Crystal & Symmetry & System & Functional & Remark & Result & measured \\
\hline
ZrW2B2 & I4/mmm & - & SevenNet-0 (machine-learned potential) & - & average volume per atom 13.5 A^3/atom & - \\
FeB-type HfSi & Pnma, no. 62 & [010], [100] shear strain component = +3.38% & WC & - & average DOS within approximately ±0.2 eV of the Fermi level 0.232 states/eV per atom & - \\
tetragonal MoGeP & P4/nmm, no. 129 & - & PBEsol+DMFT & - & largest paramagnetic-state d-shell local moment at long times 0.195 Bohr magnetons; max. d-shell μ_inst 1.761 Bohr magnetons; quasiparticle mass enhancement 1/Z 1.136 & - \\
monoclinic Sn2Zn2As3Sb & C2, no. 5 & -0.8% isotropic strain within the (001) plane & DFT-r2SCAN & - & average volume per atom 26.5 A^3/atom & - \\
tetragonal CoMnEuP2 & I-4m2, no. 119 & - & DFT-r2SCAN & doubtful: it relaxed to a cell whose proportions differ from the given one's by over 8%; without LO-TO splitting & highest Γ-point phonon frequency 368 1/cm & - \\
cubic ordered Mg0.75Hg0.25Te & P-43m, no. 215 & external pressure of 8 GPa & RS-DDH+SOC & - & theoretical band-gap energy 2.14 eV & - \\
tetragonal Pt2BaAs & I-42d, no. 122 & uniaxial strain ∥ [110]: -3% & r2SCAN+SOC & doubtful & average DOS within approximately ±0.2 eV of the Fermi level 0.305 states/eV per atom & - \\
rhombohedral CdCN2 & R-3m, no. 166 & uniaxial strain ∥ [11-20]: -1.5% & optB86b-vdW & - & theoretical direct gap Eg,dir 2.368 eV & - \\
cubic InFe2Nb & Fm-3m, no. 225 & +1% isotropic strain within the (110) plane & DFT-r2SCAN & - & lowest optical phonon frequency at Γ (imaginary shown as negative) 186.5 1/cm & - \\
BSe & P63mc & - & DFT-HSE06 & - & theoretical band-gap energy 0.00 eV & - \\
Cs2WO2S2 & C2/c & -0.75% biaxial strain in the (001) plane & DD-RSH-CAM+SOC & - & theoretical direct gap Eg,dir 5.217 eV & - \\
monoclinic GaIn2Se3 & C2/m, no. 12 & - & PET-OMat-S+D3(BJ) (machine-learned potential) & - & average volume per atom 27.5 A^3/atom & - \\
rhombohedral AlInPSb & R3m, no. 160 & at the lattice parameters of GaAlPSb & MN15-L & - & average DOS within approximately ±0.2 eV of the Fermi level 0.076 states/eV per atom & - \\
monoclinic AsSeI & P2_1/m, no. 11 & - & rVV10 & doubtful & reciprocal of the direction-averaged inverse hole effective mass 0.734 m_0 & - \\
trigonal Ce2N2Se & P-3m1, no. 164 & -3% isotropic strain within the (0001) plane & DFT-r2SCAN & - & lowest optical phonon frequency at Γ (imaginary shown as negative) 118.5 1/cm & - \\
rhombohedral ordered Cd0.25Zn0.75O & R3m, no. 160 & (11-20) in-plane biaxial strain of -2.4%, no out-of-plane cell relaxation & TASK & - & theoretical band-gap energy 1.26 eV & Cd0.25Zn0.75O (alloy, P63mc): band gap = 2.46 eV (film, near-band-edge luminescence) \\